DFT results

Compound & Symmetry & Case & Functional & Result & experiment \\
\hline
NbWSe4 & P-6m2 & Sb substituting for W, 1 in 4 & PBE+D3(BJ) & cell length a 3.440 Å; c-axis lattice parameter 12.48 Å; average distance from the dopant site to its 6 nearest neighbors 2.712 Å; relative change in volume per atom 4.128 % & - \\
N₂OTi₂ & Cc & C_N (site 1 of 2), 25% C-doped & r2SCAN & cell length a 8.750 Å; b 5.241 Å; c-axis lattice parameter 5.683 Å; average distance from the dopant site to its 4 nearest neighbors 2.144 Å; relative change in volume per atom 2.662 % & - \\
ordered In₀.₆₂₅Ga₀.₃₇₅N & P-4 & Ge_Ga (site 2 of 2), 1 out of 6 & PBE & cell length a 4.871 Å; c-axis lattice parameter 9.637 Å; average distance from the dopant site to its 4 nearest neighbors 1.923 Å; relative change in volume per atom 0.415 % & - \\
ordered Ta₀.₅Nb₀.₅N & P-6m2 & - & PBEsol & cell length a 2.931 Å; c-axis lattice parameter 17.18 Å & - \\
NiPdSi₂ & P2₁/m & Au_Pd, 1 out of 8 & PBE & cell length a 5.443 Å; b 3.422 Å; c-axis lattice parameter 5.936 Å; average distance from the dopant site to its 10 nearest neighbors 2.688 Å; relative change in volume per atom 0.950 % & - \\
ordered PdGe₀.₅Si₀.₅ & Pmc2₁ & Zn_Si, 1 out of 8 & PBE & cell length a 3.462 Å; b 6.340 Å; c-axis lattice parameter 5.768 Å; average distance from the dopant site to its 8 nearest neighbors 2.711 Å; relative change in volume per atom -0.007 % & - \\
ordered KBr₀.₅Cl₀.₅ & P4/mmm & - & r2SCAN & cell length a 5.482 Å; c-axis lattice parameter 3.883 Å & - \\
InN₃ScY & I4mm & O_N (next to 4 In, 1 Sc and 1 Y), 6.67% O-doped & PBEsol & cell length a 3.330 Å; c-axis lattice parameter 13.82 Å; average distance from the dopant site to its 6 nearest neighbors 2.386 Å; relative change in volume per atom -0.079 % & - \\
CaCd2As2 & P-3m1 & - & PBEsol & cell length a 4.370 Å; c-axis lattice parameter 7.082 Å; density ρ 5.879 g/cm^3; mean distance to the closest neighbouring atom 2.756 Å; smallest interatomic separation 2.690 Å & a = 4.391, c = 7.184 Å, density 5.74 g/cm³ (CaAl2Si2 type, X-ray density, X-ray diffraction) \\
LuO₄Ta & P2/c & Hf_Ta, 1 out of 4 & PBE & cell length a 5.034 Å; b 5.767 Å; c-axis lattice parameter 5.283 Å; average distance from the dopant site to its 6 nearest neighbors 2.097 Å; relative change in volume per atom 1.482 % & - \\
O₂Sn & P3₁21 & Ga_Sn, 16.7% Ga-doped & PBE & cell length a 5.316 Å; c-axis lattice parameter 6.057 Å; average distance from the dopant site to its 4 nearest neighbors 1.882 Å; relative change in volume per atom -13.92 % & - \\
NbRu₂Ti & P4/mmm & - & PBE & cell length a 3.090 Å; c-axis lattice parameter 6.381 Å; density ρ 9.345 g/cm^3; mean distance to the closest neighbouring atom 2.681 Å; smallest interatomic separation 2.656 Å & - \\
AuCu2AsS4 & P-42m & - & PBEsol & cell length a 5.396 Å; c-axis lattice parameter 5.262 Å & - \\
FeB-type HfSi & - & - & r2SCAN & cell length a 6.866 Å; b 3.773 Å; c-axis lattice parameter 5.226 Å & a = 6.889, b = 3.772, c = 5.223 Å (diffraction, on the paper's own axes) \\
cubic RhSi & P2₁3 & - & r2SCAN & cell length a 4.686 Å & a = 4.675 Å \\
Cu₂InLaO₄ & P-1 & Sn_In, 1 out of 4 & r2SCAN & cell length a 3.552 Å; b 6.071 Å; c-axis lattice parameter 6.191 Å; average distance from the dopant site to its 6 nearest neighbors 2.123 Å; relative change in volume per atom -1.367 % & - \\
AlGaIn₂O₆ & P-6m2 & Pb_In, 1 out of 6 & PBE & cell length a 3.353 Å; c-axis lattice parameter 12.20 Å; average distance from the dopant site to its 6 nearest neighbors 2.355 Å; relative change in volume per atom 2.145 % & - \\
Nb₅Sb₆Ta & Cm & Si_Sb (site 1 of 6), 5.56% Si-doped & r2SCAN & cell length a 12.79 Å; b 3.691 Å; c-axis lattice parameter 11.16 Å; average distance from the dopant site to its 6 nearest neighbors 2.659 Å; relative change in volume per atom -1.121 % & - \\
CdPb₃Te₄ & R-3m & Ag_Cd, 1 out of 4 & PBEsol & cell length a 4.463 Å; c-axis lattice parameter 43.63 Å; average distance from the dopant site to its 6 nearest neighbors 2.983 Å; relative change in volume per atom -1.004 % & - \\
Al₃As₃Ga₃P₂Sb & P31m & Sn_Ga, 1 out of 9 & r2SCAN & cell length a 7.012 Å; c-axis lattice parameter 6.604 Å; average distance from the dopant site to its 4 nearest neighbors 2.660 Å; relative change in volume per atom 1.799 % & - \\
NiPt & R-3m & - & PBE & cell length a 2.714 Å; c-axis lattice parameter 12.76 Å; density ρ 15.54 g/cm^3; mean distance to the closest neighbouring atom 2.641 Å; smallest interatomic separation 2.641 Å & - \\
ordered InSe₀.₅S₀.₅ & Cm & - & PBE+D3(BJ) & cell length a 16.48 Å; b 3.948 Å; c-axis lattice parameter 13.67 Å; density ρ 5.135 g/cm^3; mean distance to the closest neighbouring atom 2.576 Å; conventional-cell β 97.95 deg & - \\
Cd₅HgS₆ & Cm & - & r2SCAN & cell length a 7.216 Å; b 12.50 Å; c-axis lattice parameter 7.216 Å; density ρ 5.168 g/cm^3; mean distance to the closest neighbouring atom 2.548 Å; conventional-cell β 109.5 deg & - \\
CuTe₂ & Pa-3 & Ag_Cu, 1 out of 8 & PBE & cell length a 6.702 Å; average distance from the dopant site to its 6 nearest neighbors 2.917 Å; relative change in volume per atom 2.214 % & - \\
ordered ZnSe₀.₇₅Te₀.₂₅ & P1 & - & LDA & cell length a 4.016 Å; b 6.943 Å; c-axis lattice parameter 7.725 Å; density ρ 5.647 g/cm^3; mean distance to the closest neighbouring atom 2.440 Å; average distance d_avg from Zn to the 4 nearest atoms 2.465 Å & - \\
GaMo₄S₈ & F-43m & - & PBEsol & cell length a 9.665 Å; density ρ 5.223 g/cm^3; mean distance to the closest neighbouring atom 2.315 Å; smallest interatomic separation 2.282 Å & a = 9.74 Å (diffraction) \\
Cr₂MnO₄ & I4₁/amd & - & PBEsol & cell length a 5.901 Å; c-axis lattice parameter 8.342 Å & - \\
NbSe₃TeW & P3m1 & Bi_Te, 11.1% Bi-doped & rVV10 & cell length a 3.454 Å; c-axis lattice parameter 13.57 Å; average distance from the dopant site to its 3 nearest neighbors 3.091 Å; relative change in volume per atom -0.232 % & - \\
GaAlN2 & P3m1 & B substituting for Ga, 1 in 9 & PBE & cell length a 3.137 Å; c-axis lattice parameter 5.082 Å; average distance from the dopant site to its 4 nearest neighbors 1.663 Å; relative change in volume per atom -3.312 % & - \\
orthorhombic perovskite O₃SrZr & Pnma & - & r2SCAN & cell length a 5.844 Å; b 8.218 Å; c-axis lattice parameter 5.801 Å; density ρ 5.408 g/cm^3; mean distance to the closest neighbouring atom 2.187 Å; smallest interatomic separation 2.101 Å & a = 5.804, b = 8.213, c = 5.808 Å (powder X-ray diffraction, on the paper's own axes), density 5.48 g/cm³ \\
h-O₃W & P6/mmm & - & PBE & cell length a 7.433 Å; c-axis lattice parameter 3.821 Å; density ρ 6.317 g/cm^3; mean distance to the closest neighbouring atom 1.912 Å; smallest interatomic separation 1.911 Å & a = 7.298, c = 3.899 Å (powder, diffraction); O3W (P21/c): density 7.16 g/cm³ \\
LiScTaS4 & P2/m & - & PBEsol & cell length a 6.074 Å; b 3.470 Å; c-axis lattice parameter 6.362 Å; conventional-cell β 106.5 deg & - \\